Compound & Symmetry & System & Theory & Remark & Result & expt. \\
\hline
orthorhombic Fe$_3$CoPt$_3$Ni$_5$ & Pmm2, orthorhombic & -1.5% biaxial strain in the (001) plane & PBE & - & magnetic moment 1.25 Bohr magnetons per atom & - \\
rhombohedral GaBN$_2$ & R3m, rhombohedral & at 10 GPa & PBEsol & - & CBM effective mass 0.43 m_e & - \\
cubic YHg & Pm$\bar{3}$m, cubic & -1% biaxial strain in the (001) plane & rSCAN & - & atomic volume 25.3 A^3/atom & unstrained YHg (Pm-3m): volume = 24.96 Å³/atom (diffraction) \\
ZrTiO4 & I-4m2 & -2% biaxial strain in the (001) plane & PBE & - & E$_{strained}$ − E$_{unstrained}$ 7.728 meV/atom; average in-plane stress (σ$_{xx}$ + σ$_{yy}$)/2 (tensile > 0) -4.738 GPa & - \\
tetragonal Fe$_2$PtNi$_9$ & P4/mmm, tetragonal & - & RPBE & - & D(E) averaged from about 0.4 eV below to about 0.4 eV above E$_F$ 1.011 states/eV per atom; spin polarisation of the electronic states near the Fermi level -55.17 %; largest local spin magnetic moment μ$_{spin}$ 2.853 μB & - \\
monoclinic TiSiO$_4$ & P2, monoclinic & - & AM05 & - & CBM effective mass 1.74 m_e & - \\
rhombohedral MnCoSn$_2$O$_6$ & R3, rhombohedral & +1.5% biaxial strain in the (0001) plane & rigid-ion Morse (force field) & not the ground state & E$_{strained}$ − E$_{unstrained}$ 4.719 meV/atom; average in-plane stress (σ$_{xx}$ + σ$_{yy}$)/2 (tensile > 0) 4.331 GPa & - \\
CuGaF4 & Cmmm & on the lattice of CuInF4 & PBEsol & doubtful & D(E) averaged from about 0.2 eV below to about 0.2 eV above E$_F$ 0.276 states/eV per atom; spin polarisation of the electronic states near the Fermi level -66.89 % & - \\
orthorhombic Lu$_3$TaO$_7$ & Cmmm, orthorhombic & - & SevenNet-l3i5 (machine-learned potential) & - & atomic volume 13.0 A^3/atom & - \\
tetragonal Sn$_3$CGe$_2$ & I$\bar{4}$m2, tetragonal & +4.5% uniaxial strain along [110], other dimensions held & PET-OMAD-S (machine-learned potential) & - & E$_{strained}$ − E$_{unstrained}$ 13.78 meV/atom; uniaxial stress (tension positive) 4.087 GPa & - \\
SnGe2Si3N8 & Pm & -1.2% biaxial strain in the (010) plane & PBE & - & static k value 10.6 & - \\
RhO$_2$ & - & 2D form, -1% biaxial strain in its plane & PET-OMat-S (machine-learned potential) & - & lowest optical-branch frequency at the BZ center (negative for an imaginary mode) 468.4 cm⁻¹ & - \\
trigonal Mg$_3$Zn$_3$S$_5$Se & P3m1, trigonal & - & PET-OMAD-S (machine-learned potential) & - & lowest optical-branch frequency at the BZ center (negative for an imaginary mode) 13.27 cm⁻¹ & - \\
tetragonal ZrNbO$_4$ & P$\bar{4}$m2, tetragonal & +1.5% biaxial strain in the (001) plane & r²SCAN & doubtful: the average over energy may be far from the value at the Fermi level itself, and can even change the other way & D(E) averaged from about 0.2 eV below to about 0.2 eV above E$_F$ 0.646 states/eV per atom & - \\
Al6P2As3Sb & Cm & +1.6% uniaxial strain along [001], other dimensions held & PBE+D3(BJ) & - & hole eff. mass (directional harmonic avg.) 0.280 m_e & - \\
cubic Cr$_3$Pb & Pm$\bar{3}$n, cubic & - & LDA & doubtful & formation energy from the elements 0.57 eV per atom & - \\
tetragonal Pb$_2$HfTiO$_6$ & I4/m, tetragonal & - & HSE06 & - & theoretical E$_g$^dir 3.701 eV & - \\
tetragonal MnCo$_4$Ni$_3$ & P$\bar{4}$m2, tetragonal & - & MEAM (force field) & - & lowest optical-branch frequency at the BZ center (negative for an imaginary mode) 146.6 cm⁻¹ & - \\
monoclinic In$_5$GaNAs$_5$ & Cm, monoclinic & - & PBEsol & - & cell length a 15.29 Å; lattice constant b 4.135 Å; unit-cell parameter c 9.738 Å; D$_{calc}$ 5.781 g cm⁻³; average nearest-neighbour interatomic distance 2.420 Å; interaxial angle β in the conventional cell 105.5 degrees & - \\
SnGeC2 & Cm & +1% biaxial strain in the (001) plane, other dimensions held & optB88-vdW & - & hole eff. mass (directional harmonic avg.) 0.361 m_e & - \\
orthorhombic TeMoO$_6$ & Pmm2, orthorhombic & - & PBEsol & doubtful & D(E) averaged from about 0.2 eV below to about 0.2 eV above E$_F$ 0.081 states/eV per atom & - \\
monoclinic HfW$_2$TiO$_8$ & P2/m, monoclinic & +2.4% biaxial strain in the (001) plane & PET-OMat-S (machine-learned potential) & doubtful: it relaxed to a cell whose proportions differ from the given one's by over 8% & E$_{strained}$ − E$_{unstrained}$ 11.02 meV/atom; average in-plane stress (σ$_{xx}$ + σ$_{yy}$)/2 (tensile > 0) 6.144 GPa & - \\
trigonal MnFePt & P3m1, trigonal & - & LDA & - & atomic volume 11.8 A^3/atom & - \\
monoclinic TiMoTe$_4$ & P2$_1$/m, monoclinic & +3% biaxial strain in the (001) plane, other dimensions held & PBE+D3(BJ) & - & theoretical band-gap energy 0.00 eV & - \\